DFT results

Task: estimate the GFN1-xTB (tight binding) result for GeSi7 (space group P-43m, No. 215).
Answer: lowest zone-center optical phonon frequency (negative if imaginary) 98.87 cm⁻¹

Q: What does MACE-MPA-0 (machine-learned potential) give for LaLuSc2O6 (space group I-42m)?
A: The cell volume per atom is 12.8 A^3/atom.

Task: estimate the PBE result for Bi2RuFeO6 (space group R3, No. 146) (+2% (0001) biaxial strain).
Answer: spin polarization near the Fermi level 29.01 % and largest on-site spin moment 3.601 μB

Task: estimate the PBE result for ST12 germanium.
Answer: cell volume per atom 21.5 A^3/atom
In experiments on it, the volume is 20.45 Å³/atom (diffraction).

Task: estimate the PBE result for AlB3P4 (space group P-43m, No. 215) (uniaxially strained by +1.5% along [111]).
Answer: computed lowest direct bandgap 0.823 eV

Q: What does revPBE give for LaScO3 (space group P3m1)?
A: The computed lowest direct bandgap is 3.595 eV.
Experimentally, LaScO3 (Pnma) has a band gap of 6.0 eV (onset of optical conductivity).

Task: estimate the r2SCAN result for face-centered cubic cobalt.
Answer: density of states within about 0.2 eV of the Fermi energy 0.662 states/eV per atom, mean carrier speed at the Fermi energy 5.408 10⁵ m/s, spin polarization near the Fermi level -60.76 % and largest on-site spin moment 1.968 μB
Measurements on Co (cubic close-packed (fcc), nanocrystalline, Fm-3m) find an ordered moment of 1.8 μB (film, 21.6 nm, for Co, 300 K, SQUID magnetometry).

Q: What does PBE give for iron(II,III) oxide (space group F-43m, No. 216)?
A: The net spin moment is 1.28 Bohr magnetons per atom.
When Fe3O4 (magnetite) is measured, the saturation moment per atom is 0.6 μB (extrapolated to 0 K).

Q: What does SevenNet-l3i5 (machine-learned potential) give for Pb2HfZrO6 (space group I4/m)?
A: The formation energy from the elements is -2.49 eV per atom.

Task: estimate the SevenNet-0 (machine-learned potential) result for CaCuAlSb2 (space group P3m1, No. 156) (-0.75% (0001) biaxial strain).
Answer: strain energy per atom 0.791 meV/atom and average in-plane normal stress (+ tensile, − compressive) -0.654 GPa

Task: estimate the PBE result for Na2Ca2SbAs (space group Pmm2, No. 25).
Answer: formation energy from the elements -0.52 eV per atom

Task: estimate the PBEsol result for ScGa2AlN4 (space group P-42m, No. 111).
Answer: lowest zone-center optical phonon frequency (negative if imaginary) 181.6 cm⁻¹

Q: What does r2SCAN give for ZrVSi (space group P4/nmm, No. 129) (shear strain of +3% between the [001] and [100] directions)?
A: The density of states within about 0.2 eV of the Fermi energy is 0.452 states/eV per atom.

Task: estimate the r2SCAN result for BiGaO3 (space group I4/mcm, No. 140).
Answer: formation energy from the elements -1.57 eV per atom

Task: estimate the SCAN result for Ni2AuBi (space group Fm-3m, No. 225).
Answer: density of states within about 0.2 eV of the Fermi energy 0.503 states/eV per atom and mean carrier speed at the Fermi energy 5.794 10⁵ m/s

Q: What does MACE-MPA-0 (machine-learned potential) give for Lu4Y2O9 (space group R3, No. 146)?
A: The bulk modulus K is 159 GPa.

Q: What does r2SCAN give for Si8C5Ge3 (space group Pm)?
A: The cell volume per atom is 13.4 A^3/atom.

Task: estimate the PBE result for IrPt2NiSi4 (space group Pm, No. 6) (-1.5% (001) biaxial strain).
Answer: density of states within about 0.2 eV of the Fermi energy 0.248 states/eV per atom

Q: What does LAK give for Pb6SeTe5 (space group P-3m1, No. 164) (uniaxially strained by -1% along [11-20])?
A: The harmonic mean of the directional hole effective masses is 0.141 mₑ.

Task: estimate the PBE result for WC-type molybdenum monocarbide.
Answer: density of states within about 0.2 eV of the Fermi energy 0.218 states/eV per atom and mean carrier speed at the Fermi energy 5.476 10⁵ m/s

Q: What does SevenNet-l3i5 (machine-learned potential) give for cobalt monosilicide (space group P6_3/mmc, No. 194)?
A: The ΔE (vs. P213 phase) is 298.4 meV/atom.

Task: estimate the WC result for hafnium titanate (space group I-4m2, No. 119) (+1% (001) biaxial strain).
Answer: computed lowest direct bandgap 2.466 eV

Task: estimate the PBE result for MnP-type nickel germanide (uniaxially strained by -0.75% along [100]).
Answer: unit-cell parameter a 5.350 Å, lattice parameter b 3.498 Å, cell length c 5.843 Å, density ρ 7.976 g/cc, average nearest-neighbour interatomic distance 2.350 Å and shortest Ge–neighbor distance in the first coordination shell 2.350 Å
As measured, NiGe (Pnma) has a = 5.381, b = 3.428, c = 5.811 Å (diffraction, on the paper's own axes).

Task: estimate the r2SCAN result for ZrSnS2Se2 (space group P-3m1, No. 164).
Answer: computed lowest direct bandgap 1.332 eV

Q: What does PET-OMAD-S (machine-learned potential) give for zinc-blende InSb (space group F-43m)?
A: The empirically estimated Vickers hardness is 3.538 GPa, the speed of sound (longitudinal, polycrystalline) is 3.751 km s⁻¹, the isotropic aggregate V_S is 2.031 km s⁻¹ and the θ_D from the mean sound velocity is 207.1 K.
When it is measured, the microindentation hardness is 220 kgf/mm², the longitudinal speed of sound is 3.59 km/s (293 K), the transverse speed of sound is 1.91 km/s (293 K) and the Debye temperature is 202 K.

Task: estimate the PET-OMat-S+D3(BJ) (machine-learned potential) result for orthorhombic lutetium chromite (remark: not the ground state).
Answer: lowest zone-center optical phonon frequency (negative if imaginary) 75.69 cm⁻¹

Task: estimate the r2SCAN result for Ru2Co2NiSi10 (space group R3m).
Answer: density of states within about 0.4 eV of the Fermi energy 0.314 states/eV per atom

Task: estimate the rev-vdW-DF2 result for Ti3SSe5 (space group P3m1) (remark: doubtful: it includes the strain energy of another functional's geometry).
Answer: formation energy from the elements -1.22 eV per atom

Q: What does LDA give for Ag2In (space group Cm) (+2.4% biaxial strain in the (001) plane, other dimensions held)?
A: The computed band gap E_g is 0.00 eV.

Q: What does PBE give for SnSiO4 (space group C2, No. 5) (-3% (100) biaxial strain)?
A: The cell volume per atom is 17.9 A^3/atom.

Task: estimate the PET-MAD-S 1.6 (machine-learned potential) result for Li3Pb (space group Fm-3m, No. 225).
Answer: bulk modulus K 27 GPa

Task: estimate the PBE result for TaNbS5 (space group I4mm, No. 107).
Answer: cell volume per atom 34.5 A^3/atom